DFT-r2SCAN predicts that rhombohedral Ir2 Li6 Zn1 [R-3m, rhombohedral] has a compression modulus of 66 GPa. r2SCAN+rVV10 predicts that tetragonal Ag1 Cu1 Sn1 Te4 Zn1(102) surface [I-4, tetragonal] has an E_surf of 0.47 J m⁻². DFT-PBEsol gives Sc3Co4P4 [Immm] a net spin moment of 0.00 Bohr magnetons per atom. DD-r2SCANH with spin-orbit coupling predicts that monoclinic Cs1 Na1 Te2 Zn1 [C2/c, monoclinic] has a DD-r2SCANH minimum direct gap minus fundamental gap of 0.00 eV. DFT-r2SCAN predicts that the (111) surface of ScMn4Al8 [I4/mmm] has an E_surf of 1.62 J m⁻². r2SCAN+rVV10 predicts that cubic Mg1 Pt7 [Fm-3m, cubic] has a net spin moment of 0.00 Bohr magnetons per atom. DFT-r2SCAN gives Lu4Hf3O12 [P-1] an ω_max(Γ) without LO-TO splitting of 739 cm^-1, a dS/dΩ of the strongest Raman line within 120–400 cm⁻¹ of 14.8 10⁻⁹ per cm and steradian, an area of the dominant Raman band in the 120–400 cm⁻¹ window normalised to the whole-spectrum area of 5 % and a total Raman dS/dΩ (non-LO modes, 120–400 cm⁻¹) of 117.9 10⁻⁹ per cm and steradian. r2SCAN+rVV10 predicts that rhombohedral Cs1 O3 Sb1 [R-3, rhombohedral] has a maximum over directions of the lattice thermal conductivity (LTC) at 300 K using r²SCAN with a dispersion correction of 4.8 W/m-K. Boltzmann equation in the hybrid HSE06 predicts that triclinic O9 Sn1 V3 [P-1, triclinic] (temperature: 300) (remark: without scattering by spins) has an average lattice thermal conductivity at 300 K from the Boltzmann transport equation (HSE06) of 3.69 W/m-K, a HSE06 lattice thermal conductivity along the least conductive direction at 300 K of 2.50 W/m-K and a maximum-to-minimum directional phonon thermal conductivity ratio at 300 K from HSE06 of 1.87. DFT-r2SCAN gives Sn7GeO16 [Immm] a compression modulus of 210 GPa. Experiment gives SrGeO3 (Pm-3m) a smallest direct gap of 3.5 eV (cubic perovskite) and a band gap of 2.8 eV (cubic perovskite). Experiment gives SrGeO3 (triclinic, P-1) a density of 4.47 g/cm³ (direct density measurement). DFT-HSE06 gives SrGeO3 [Pm-3m] a calculated Eg^dir of 2.80 eV, a calculated band gap in the presence of spin-orbit coupling of 2.08 eV, a density of 6.32 g/cm^3 and an energy above the convex hull of competing phases of 123 meV per atom. Boltzmann equation in PET-MAD, on a structure that the potential relaxed and DFT didn't, with In's mass set to 96 predicts that MgIn2O4 [Fd-3m] (temperature: 300, mass of: In, mass: 96.0) has a MLIP-BTE ⟨κl⟩ at 300 K with one element assigned a different mass of 25.29 W/m-K, a maximum directional κ_lat at T = 300 K from the phonon BTE with an ML potential and an artificial mass for one element of 25.29 W/m-K, a Boltzmann-transport lattice thermal conductivity κl along the poorest-conducting direction at 300 K from a machine-learned force field after mass substitution on one element of 25.29 W/m-K, a lattice thermal conductivity anisotropy ratio κ_max/κ_min at 300 K (BTE, machine-learned potential, one element's mass changed) of 1.00, an average isotopically pure lattice thermal conductivity at 300 K (BTE, machine-learning potential, atomic mass of one element changed) of 25.40 W/m-K and a MLIP-BTE average phonon linewidth normalized by frequency at 300 K with mass substitution on one element of 1.15 %.